First-principles data

Q: What does r2SCAN meta-GGA give for orthorhombic CsMg3ZnPAs2 in #25?
A: The E_form is -0.73 eV atom⁻¹.

Task: estimate the HSE06 hybrid DFT result for tetragonal Cr5B3 in #140 (under 6 GPa).
Answer: calculated E_gap 0.00 eV
As measured, Cr5B3 (I4/mcm) at ambient pressure has a band gap of 0 eV (metallic, no gap).

Q: What does HSE06+D3 give for triclinic C2H6N10O2 in #2 (biaxially strained by -1% in the (001) plane)?
A: The calculated minimum vertical band gap is 4.710 eV, the total energy per atom referenced to zero strain is 0.698 meV/atom and the ⟨σ∥⟩ (tension positive) is -0.629 GPa.

Task: estimate the r2SCAN-L result for trigonal SnPd2Te3Se3 in #156.
Answer: DOS within ~0.2 eV of EF 0.488 states/eV per atom

Q: What does evGW0@r2SCAN give for rhombohedral PbZn5S4Te2 in #146?
A: The calculated minimum vertical band gap is 3.315 eV and the 50th-percentile optical transition energy is 6.246 eV.

Q: What does r2SCAN meta-GGA give for cubic Ca6AlSnO2 in #225 (biaxially strained by -1.5% in the (001) plane)?
A: The cell volume per atom is 22.1 Å3/atom.

Q: What does PET-MAD-S 1.6+D3(BJ) (machine-learned potential) give for monoclinic C20H14N2S6 in #14 (under 4.5 GPa)?
A: The cell volume per atom is 9.7 Å3/atom.
Measurements on C20H14N2S6 (P21/c) at ambient pressure find a volume of 12.11 Å³/atom (271 K, diffraction).

Task: estimate the r2SCAN meta-GGA result for PbCdSe2 in C2/m.
Answer: density ρ 7.579 g/cm3, ⟨dNN⟩ 2.910 Å, a 13.86 Å, lattice constant b 4.190 Å, c lattice constant 7.312 Å and conventional unit-cell parameter β 99.87 °

Task: estimate the r2SCAN meta-GGA result for monoclinic Ga5NPAs3 in #8 (under 8 GPa).
Answer: calculated minimum vertical band gap 0.506 eV

Q: What does GGA-PBEsol give for triclinic MgP4O8 in #2 (remark: doubtful)?
A: The mh* (harmonic average over directions) is 1.778 m₀.

Task: estimate the GGA-PBEsol result for hexagonal BaPt3Cu2 in #191 (uniaxial [0001] strain of +2.4%).
Answer: cell volume per atom 17.8 Å3/atom

Q: What does WC give for rhombohedral Sc2YS in #166?
A: The DOS within ~0.2 eV of EF is 1.357 states/eV per atom and the Fermi velocity averaged over the Fermi surface is 1.644 10⁵ m/s.

Q: What does optPBE-vdW give for tetragonal Fe2AgAl3 in #123?
A: The calculated E_gap is 0.00 eV.

Q: What does PBEsol+SOC give for tetragonal FeRh2In in #123?
A: The magnetic moment per atom is 1.05 μB per atom.

Task: estimate the r2SCAN meta-GGA result for cubic Sn3PbTe4 in #221 (under 3 GPa).
Answer: calculated E_gap 0.00 eV

Q: What does r2SCAN meta-GGA give for Mo2As3 in C2/m (-2% uniaxial strain along [001])?
A: The a is 13.21 Å, the lattice constant b is 3.319 Å, the c lattice constant is 9.470 Å, the density ρ is 8.018 g/cm3, the ⟨dNN⟩ is 2.505 Å and the shortest As–neighbor distance in the first coordination shell is 2.468 Å.
Experiment gives Mo2As3 (C2/m) b = 3.235, c = 9.643 Å (quoted from ICSD 43184, on the paper's own axes).